{"formula": "orthorhombic SrF2", "sg": "Pnma, No. 62", "xc": "DFT (PBEsol)", "calculated smallest direct gap [eV]": 7.141}
{"formula": "(100)-oriented orthorhombic In2AlN3 surface", "sg": "Cmc21, No. 36", "case": "slab thickness = 15.4 Å", "xc": "HSE06@PBE", "calculated smallest direct gap [eV]": 1.778}
{"formula": "α-PbO", "sg": "P4/nmm, No. 129", "xc": "RPBE", "calculated smallest direct gap [eV]": 2.291, "experiment": "smallest direct gap = 2.84 eV (300 K, optical absorption)"}
{"formula": "(110)-oriented c-BN surface", "case": "slab thickness = 5.1 Å", "xc": "HSE06@PBE", "calculated smallest direct gap [eV]": 4.876, "experiment": "BN (hexagonal (layered), P63/mmc): smallest direct gap = 6.42 eV (film, 300 K, photocurrent excitation spectroscopy)"}